When a two-dimensional structure of Sc4NOCl4 is calculated with DFT (PBE) (remark: doubtful), the work function is 4.30 eV.

When LuScSi2O7 (C2/c, No. 15) is calculated with DFT-LDA, the calculated direct band gap is 4.366 eV.

We ran HSE06@PBE on CaSnF4 (P4/nmm) (on the lattice of CaGeF4) and found that its calculated bandgap is 3.73 eV.

We ran Tersoff (force field) on SiGe (Ama2, No. 40) (+2% strain along the [010] axis, no transverse cell relaxation) (remark: without LO-TO splitting) and found that its highest optical phonon frequency at Γ is 483 cm^-1. Experiment gives Si0.5Ge0.5 (diamond-type random alloy, Fd-3m) a highest zone-centre phonon of 490 cm⁻¹ (film, 300 K, Raman scattering).

We ran PET-OMat-S (machine-learned potential) on CsCrP2Se7 (C2, No. 5) (under 1 GPa pressure) and found that its mean atomic volume is 29.2 A^3/atom.

When rock-salt CaO (ε_biax = +3% in the (001) plane, all other strains zero) is calculated with r2SCAN+D3(BJ)-ATM, the lowest optical-branch frequency at the BZ center (negative for an imaginary mode) is 221.6 cm^-1 and the direction-averaged optical dielectric constant is 3.502. In experiments on unstrained CaO (NaCl type, Fm-3m), the electronic permittivity is 3.28.

We ran DFT-LDA on NaCl-type AgCl (-1% (001) biaxial strain) and found that its strain-induced change in total energy is 1.252 meV/atom and its mean in-plane stress σ∥ (positive = tensile) is -1.007 GPa.

When β-tridymite SiO2 (P63/mmc) (+2.4% uniaxial strain along [11-20], other dimensions held) is calculated with r2SCAN meta-GGA (remark: doubtful), the hole effective mass mh* harmonically averaged over directions is 1.488 mₑ.

When corundum-type Ti2O3 (R-3c) (+1% biaxial strain in the (10-10) plane) is calculated with DFT (PBEsol), the mean atomic volume is 10.3 A^3/atom. As measured, unstrained Ti2O3 (R-3c) has a volume of 10.53 Å³/atom (diffraction).

When c-Na3PSe4 is calculated with PET-OMAD-S (machine-learned potential), the bulk modulus is 23 GPa.

We ran r2SCAN meta-GGA on HfSn3O8 (Cmmm, No. 65) (under 1.5 GPa pressure) and found that its calculated bandgap is 1.63 eV.

When CuSbS2 (R-3m, No. 166) is calculated with SevenNet-0 (machine-learned potential), the mean atomic volume is 19.1 A^3/atom. In the lab, CuSbS2 (Pnma) shows a volume of 20.69 Å³/atom (diffraction).

When MnZrO3 (R-3, No. 148) (uniaxial [1-100] strain of +0.8%) is calculated with DFT (PBEsol), the maximum site-projected spin moment is 4.380 μB, the strain-induced change in total energy is 0.341 meV/atom and the uniaxial tensile stress (negative in compression) is 1.267 GPa.

We ran MACE-MPA-0 (machine-learned potential) on CdHgS2 (P-4m2) (-1% uniaxial strain along [110]) and found that its mean atomic volume is 26.7 A^3/atom.

When Bi3SbS6 (R3m, No. 160) is calculated with PBE+D3(BJ), the mean atomic volume is 25.0 A^3/atom.

We ran r2SCAN meta-GGA on Th2In (I4/mcm, No. 140) and found that its unit-cell parameter a is 7.848 Å, its c-axis length is 6.002 Å, its theoretical density is 10.40 g/cm³ and its mean nearest-neighbour distance is 3.224 Å. In the lab, it shows a = 7.787, c = 6.113 Å.

When BaSnZr2O6 (P4/mmm, No. 123) (using the SrSnZr2O6 cell parameters) is calculated with HSE06@PBE, the calculated bandgap is 4.29 eV.

When CuSeS (Pca2_1, No. 29) (+3% (001) biaxial strain) is calculated with DFT (PBE), the mean atomic volume is 18.6 A^3/atom.

When Sr3HfZr2O9 (P4/mmm, No. 123) (uniaxial [001] strain of +1%) is calculated with HSE06@PBE, the calculated bandgap is 5.24 eV.

When ZrVN2 (R-3m, No. 166) (under 4 GPa pressure) is calculated with r2SCAN meta-GGA, the volume change is -1.389 %.

We ran PET-OMat-S (machine-learned potential) on Ag (I4/mmm, No. 139) and found that its mean atomic volume is 17.9 A^3/atom. Experiment gives Ag (Fm-3m) a volume of 17.05 Å³/atom (293 K, diffraction).

We ran MACE-MPA-0 (machine-learned potential) on α-MoB2 (applied [0001]–[11-20] shear of +0.75%) (remark: without LO-TO splitting) and found that its highest optical phonon frequency at Γ is 769 cm^-1.

We ran PET-MAD-S 1.6 (machine-learned potential) on BaAl2HfO6 (P4/mmm, No. 123) (under 10 GPa pressure) and found that its lowest optical-branch frequency at the BZ center (negative for an imaginary mode) is -223.9 cm^-1.

We ran GFN1-xTB (tight binding) on Al4P3As (Amm2, No. 38) and found that its lowest optical-branch frequency at the BZ center (negative for an imaginary mode) is 68.58 cm^-1.